DFT results

When a freestanding sheet of BiSbSe$_{3}$ (bilayer, parallel stacking, Se above subsurface Se) is calculated with r²SCAN+D3(BJ), the interlayer binding energy of the bilayer is 0.315 J/m^2.

When a sheet of GeBi2SeTe3 is calculated with HSE03 (remark: doubtful), the electron affinity χ is 4.05 eV.

When a freestanding sheet of gallium(II) selenide (GaSe) (bilayer, one layer rotated by 180°, Se directly above Ga) is calculated with DFT (r2SCAN), the electron affinity χ is 3.73 eV.

When tin antimonide (SnSb) (P6/mmm) (superlattice with 3/3 periodicity) is calculated with PW91, the calculated bandgap energy is 0.00 eV. Experimentally, SnSb (alloy, R-3m) has a band gap of 0 eV (metallic, no gap).

When ordered GaSb$_{0.75}$P$_{0.25}$ (P$\bar{4}$3m) is calculated with DFT (LDA), the ΔH$_{f}$ is -0.15 eV per atom.

We ran PET-OMat-S (machine-learned potential) on Co$_{6}$AgIr (P$\bar{6}$m2) (superlattice with 1/1 periodicity) and found that its ΔH$_{f}$ is 0.16 eV per atom.

We ran RPBE+D3 on 2H-copper gallium oxide (remark: doubtful: it includes the strain energy of another functional's geometry) and found that its ΔH$_{f}$ is -1.28 eV per atom.

We ran DFT (PBEsol) on CrSiMo$_{2}$N$_{4}$ (P$\bar{6}$m2) (superlattice with 1/1 periodicity) and found that its mass density is 7.667 g/cm^3, its average nearest-neighbor distance is 2.034 Å, its length of lattice vector a is 2.730 Å, its c is 11.01 Å, its average distance between Cr and its 6 nearest neighbours is 2.018 Å and its average distance between Si and its 6 nearest neighbours is 1.980 Å.

We ran r²SCAN+D3(BJ) on ordered Ta$_{0.5}$Nb$_{0.5}$MoS$_{4}$ (Pm) (superlattice with 1/1 periodicity) and found that its ΔH$_{f}$ is -1.17 eV per atom.

When a sheet of CdSc2Se4 (two layers, parallel, Se over a deeper Se) is calculated with DFT (PBE), the VBM depth below vacuum is 5.42 eV.

We ran PBEsol+D3(BJ) on a freestanding sheet of calcium chloride (CaCl$_{2}$) (bilayer, 0° twist, Cl atop Cl) and found that its electron affinity χ is 2.54 eV.

When a freestanding sheet of SnSiCS (bilayer, one layer rotated by 180°, Sn directly above S) is calculated with DFT (PBEsol) (remark: doubtful), the electron affinity χ is 3.63 eV.

When a freestanding sheet of SrPbPI (bilayer, one layer rotated by 180°, Pb directly above Sr) is calculated with r²SCAN+rVV10, the calculated bandgap energy is 0.00 eV.

We ran DFT (PBEsol) on ScGaAl$_{2}$O$_{6}$ (Cm) (superlattice with 2/2 periodicity) and found that its mass density is 4.336 g/cm^3, its average nearest-neighbor distance is 1.864 Å, its length of lattice vector a is 11.47 Å, its unit-cell parameter b is 3.007 Å, its c is 12.21 Å and its β (conventional cell) is 105.8 degrees.

When PtRuNi2Ge4 (Pm) is calculated with PET-OMat-S (machine-learned potential), the Debye temperature (elastic) is 298.9 K.

We ran DFT (LDA) on Co$_{4}$AgAuZn$_{2}$ (P2/m) (superlattice with 1/1 periodicity) and found that its ΔH$_{f}$ is 0.19 eV per atom.

When ordered Cd$_{0.75}$Hg$_{0.25}$Se$_{0.25}$S$_{0.25}$Te$_{0.5}$ (P3m1) (superlattice with 1/1 periodicity) is calculated with DFT (PBE), the calculated bandgap energy is 0.00 eV.

When Cd$_{2}$MgN$_{2}$ (I4/mmm) is calculated with DFT (PBEsol), the DOS within ~0.4 eV of E$_{F}$ is 0.243 states/eV per atom.

When HfTiSiGe (Pm) is calculated with DFT (PBEsol), the DOS within ~0.4 eV of E$_{F}$ is 0.357 states/eV per atom.

We ran PBE+D3 on a sheet of InGaSe2 (two layers, turned 180°, Se over a hollow) (remark: doubtful) and found that its VBM depth below vacuum is 5.71 eV.

We ran SevenNet-l3i5 (machine-learned potential) on KNaTaNbO6 (R3) (1 + 1 superlattice) and found that its elastic tensor component C$_{44}$ is 16.83 GPa, its highest phonon frequency at q = 0 for the cell used in the calculation is 898.5 cm-1, its Poisson's ratio from the Hill-averaged bulk and shear moduli is 0.400, its polycrystalline longitudinal elastic wave velocity v$_{l}$ is 5.665 km s⁻¹, its isotropic aggregate V$_{S}$ is 2.311 km s⁻¹ and its Debye temperature (elastic) is 330.4 K.

When a sheet of Sb2SeTe2 (two layers, parallel, Te over Sb) is calculated with PBE+D3(BJ), the length of lattice vector a is 4.159 Å, the average nearest-neighbor distance is 2.948 Å, the thickness d from the bottommost to the topmost atom is 17.44 Å and the center-to-center interlayer distance is 10.16 Å.

We ran DFT (PBE) on marcasite-type RuSb2 (Pnnm) and found that its ΔH$_{f}$ is -0.23 eV per atom. Measurements on it find a formation enthalpy of -50.39 kJ/mol, or -0.1741 eV/atom (powder, high-temperature direct synthesis calorimetry).

We ran DFT (PBE) on cubic SrTiO3 (Pm-3m) and found that its average electron effective mass is 0.54 mₑ. Experiment gives it an electron mass of 1.8 mₑ (roughly, a density-of-states mass, at light doping, below 9 K, from the electronic specific heat, on Nb-doped single crystals).

When ZrNbTi$_{2}$Ge$_{4}$ (P2/m) (superlattice with 2/2 periodicity) is calculated with DFT (PBEsol), the calculated bandgap energy is 0.00 eV.

When LiAg3 (P63/mmc) is calculated with DFT (r2SCAN), the DOS within ~0.4 eV of E$_{F}$ is 0.276 states/eV per atom.

We ran DFT (PBE) on La$_{2}$Pt$_{4}$AlGeSi$_{2}$ (P2$_{1}$/m) (superlattice with 2/2 periodicity) and found that its ΔH$_{f}$ is -1.08 eV per atom.

When TaWMo$_{2}$As$_{2}$P$_{2}$ (Pm) (superlattice with 1/1 periodicity) is calculated with DFT (PBE), the calculated bandgap energy is 0.00 eV.

We ran DFT (PBE) on a freestanding sheet of molybdenum ditelluride (MoTe$_{2}$) (bilayer, one layer rotated by 180°, Te directly above Mo) and found that its VBM depth below vacuum is 4.77 eV.

When NiPdAgSn (P4/mmm) (2 + 2 superlattice) is calculated with SevenNet-l3i5 (machine-learned potential) (remark: doubtful: it relaxed to a cell whose proportions differ from the given one's by over 8%), the volume per atom is 16.1 Å³/atom.

When Mo2PtAg (Pmm2) is calculated with PW91, the DOS within ~0.4 eV of E$_{F}$ is 0.683 states/eV per atom.

We ran PBEsol+D3(BJ) on a freestanding sheet of indium monosulfide (InS) (bilayer, 0° twist, S atop S) and found that its VBM depth below vacuum is 6.10 eV.